Computed values

Within MACE-MPA-0+D3(BJ) (machine-learned potential), Au₂AlGaO₄ (R3̄m) (at the lattice parameters of Ag₂AlGaO₄) is found to have a Hill shear modulus of 61.86 GPa, an E_VRH of 164.6 GPa, an elastic stiffness c11 of 249.1 GPa, an elastic stiffness c12 of 105.2 GPa, an elastic stiffness c13 of 93.36 GPa and an elastic stiffness c33 of 401.9 GPa. Sr₂GaNbO₆ (I4/m) was studied in PBEsol, where its theoretical band gap E_g equals 3.50 eV. Experiment gives it a band gap of 3.8 eV (powder, diffuse reflectance). Within MACE-MPA-0 (machine-learned potential), Pb₂Zn₂SeTe₃ (P4̄m2) is found to have a volume per atom of 36.0 Å^3/atom. Within WC, InAlAs2 (P3m1) (remark: doubtful: it includes the strain energy of another functional's geometry) is found to have a ΔH_f of -0.30 eV per atom. Within PBEsol, BaZnGa₂ (Cmcm) is found to have a DOS within ~0.2 eV of E_F of 0.216 states/eV per atom. Within r2SCAN+D3(BJ), SnAu₂H₈ (P1̄) (remark: doubtful: the average over energy may be far from the value at the Fermi level itself, and can even change the other way) is found to have a DOS within ~0.4 eV of E_F of 0.035 states/eV per atom. C₇H₅F₂NO (P2₁) (at a pressure of 2 GPa) was studied in rVV10 (remark: without LO-TO splitting), where its highest Γ-point phonon frequency equals 3190 cm^-1. Al₃GaS₄F₄ (P3m1) was studied in SevenNet-0+D3(BJ) (machine-learned potential), where its Hill shear modulus equals 13.57 GPa, its E_VRH equals 35.23 GPa, its elastic stiffness c11 equals 74.88 GPa, its elastic stiffness c12 equals 33.86 GPa, its elastic stiffness c13 equals 6.95 GPa and its elastic stiffness c33 equals 40.08 GPa.